Calculated properties

* La3Au2As4, (010) film, thickness: approx. 8 Å, indexing: ordered cell, substitution: P for outermost As: hybrid DFT (HSE06) (remark: doubtful: this k-mesh is coarse for a metal) vacuum work function 3.79 eV
* In5Al2As7 (P1, No. 1), neutral In on the As site (site 6 of 7), supercell size: 28 atoms: DFT (r2SCAN) (remark: doubtful) total spin moment per cell 0.461 Bohr magnetons, maximum local spin moment 0.060 Bohr magnetons
* In2GaP3 (Pmn21, No. 31), neutral vacancy on the Ga sublattice, 24-atom host supercell, chemical potentials taken from the elemental phases: DFT (r2SCAN) energy of formation 4.07 eV
* LaTi2Zn9 (C2/m, No. 12), neutral vacancy on the Ti sublattice, 36-atom host supercell, chemical potentials taken from the elemental phases: MACE-MPA-0 (machine-learned potential) energy of formation 1.83 eV
* Pt2Cu (I4/mmm, No. 139): DFT-PBEsol formation enthalpy -0.09 eV atom⁻¹
* CuGa2AsSe2 (I-4m2, No. 119), Bi replacing Se, 1 out of 10: AM05 (remark: doubtful: it includes the strain energy of another functional's geometry) ΔE_sub 1.82 eV
* BaAlBO3F2 (P63/m, No. 176), neutral vacancy on the Al sublattice, supercell size: 48 atoms: DD-r2SCANH (remark: doubtful) theoretical max. energy gap near E_F 5.159 eV [expt.: undoped BaAlBO3F2 (P-62c): optical gap 7.52 eV (UV absorption edge)]
* Ca2YGa6, (10-10) film, t_film ≈ 13 Å, surface ∥ parent {11-20}_hex: DFT (r2SCAN) vacuum work function 4.17 eV
* LaY2ScIn4 (R-3m): hybrid DFT (HSE06) theoretical E_g 0.00 eV
* RbSb (P212121), (001) surface, 6.4 Å film: hybrid DFT (HSE06) theoretical minimum vertical band gap 1.404 eV [expt.: bulk RbSb (P212121): band gap 0.88 eV]
* Au2Ag8Zn, (001) film, thickness t ≈ 12 Å (ordered-cell indices): HSEsol average DOS within approximately ±0.2 eV of the Fermi level 0.229 states/eV per atom
* anatase-type zirconium(IV) oxide(110) slab, 7.1 Å thick film: DFT (LDA) E_vac − E_VBM 6.24 eV
* Ti3TaRu4 (P4/mmm), (110) surface, 6.5 Å film: PET-MAD-S 1.6 (machine-learned potential) surface energy 2.72 J/m2
* Sc5SeS4 (R-3m, No. 166), Br replacing Se, 1 out of 4: DFT (r2SCAN) average DOS within approximately ±0.4 eV of the Fermi level 0.528 states/eV per atom
* LaPdCuGa (R3m): DFT (r2SCAN) cell parameter a 4.348 Å, c lattice constant 14.85 Å, volumetric mass density 7.757 g/cc, mean nearest-neighbour distance 2.662 Å, shortest nearest-neighbor distance 2.540 Å
* VRh3Ga2(110) slab (P4/mmm, No. 123), 6.0 Å thick film: DFT (r2SCAN) vacuum work function 4.65 eV
* SrNiF4(010) slab (Cmc21, No. 36), 7.2 Å thick film: DFT (LDA) (remark: not the ground state) maximum local spin moment 1.664 Bohr magnetons
* TaCu2Al (P4/mmm): hybrid DFT (HSE06) (remark: doubtful: it includes the strain energy of another functional's geometry) formation enthalpy -0.09 eV atom⁻¹
* V2IrCoGe2 (Pm, No. 6), Pd replacing Ir (site 3 of 4), 1 out of 8: PET-OMat-S (machine-learned potential) ΔE_sub 0.65 eV
* PdSe (palladium monoselenide) (P42/m, No. 84): vdW-DF-cx (remark: doubtful: it includes the strain energy of another functional's geometry) formation enthalpy -0.22 eV atom⁻¹
* Cd5SSe4 (I-4, No. 82): r2SCAN+D3(BJ)-ATM theoretical minimum vertical band gap 1.119 eV
* FeCoNi3(11-20) slab (R3m, No. 160), 4.9 Å thick film: DFT (r2SCAN) surface energy 2.46 J/m2
* BaMgAu(101) slab (P4/nmm, No. 129), 11.9 Å thick film: hybrid DFT (HSE06) theoretical E_g 0.00 eV
* YScN2 (P2/m, No. 10), O replacing N (site 2 of 4), 1 out of 12: DFT (r2SCAN) cell parameter a 5.757 Å, cell parameter along the b axis 3.329 Å, c lattice constant 8.138 Å, doped-site bond distance d_avg, averaged over the 6 nearest neighbours 2.390 Å, change in cell volume per atom -0.427 %